Simulation summary

Crystal  Space group  System  Theory  Remark  Result  lab value
PtGeF<sub>4</sub>  Pmn2<sub>1</sub>  -  PBEsol  -  density 6.546 g/cm³; mean distance to the nearest neighbour 1.943 Å; lattice constant a 5.073 Å; lattice constant b 4.869 Å; lattice constant c 7.060 Å; mean distance from the Pt site to its 6 nearest neighbours 2.210 Å  -
CaCuO<sub>2</sub>  Cmmm  +3% biaxial strain in the (010) plane  LDA  -  density of states within about 0.2 eV of the Fermi level 0.271 states/eV per atom  -
Ta3W3Ti2  Immm  at 12 GPa  r2SCAN  -  volume 16.0 Å³/atom  -
CoPtNi<sub>2</sub>  I-4m2  -  HSE12  doubtful: the run may have ended in a false, metastable or unconverged electronic or spin state  density of states within about 0.2 eV of the Fermi level 0.386 states/eV per atom; spin polarisation near the Fermi level -55.38 %  -
InGaAlAs<sub>3</sub>  P3m1  -  PET-MAD-S 1.6 (machine-learned potential)  -  formation energy -0.45 eV/atom  -
C6Al2Cl10N2S4  P-1  -  rVV10  doubtful  electron effective mass 1.82 m_e  -
Nb2V2Pt  Cm  -  r2SCAN  -  volume 15.5 Å³/atom  -
NaTiS2  P-3m1  at 10 GPa  revTPSS  -  volume 16.0 Å³/atom  NaTiS2 (R-3m) at ambient pressure: volume 17.87 Å³/atom (diffraction)
MoPt3Se5Te3  P3m1  -  rev-vdW-DF2  -  formation energy -0.27 eV/atom  -
Nb<sub>8</sub>Mn  Fmmm  at 4 GPa  PET-OMat-S (machine-learned potential)  -  volume 17.1 Å³/atom  -
FeIr<sub>3</sub>  Pm-3m  -  HISS  not the ground state; doubtful  density of states within about 0.2 eV of the Fermi level 0.549 states/eV per atom; mean Fermi velocity 7.028 10⁵ m/s  -
MgSnP2O8  C2/m  -  HSE06  -  lattice constant a 7.947 Å; lattice constant b 5.251 Å; lattice constant c 6.606 Å; density 4.013 g/cm³; mean distance to the nearest neighbour 1.599 Å; β of the conventional cell 91.66 °  -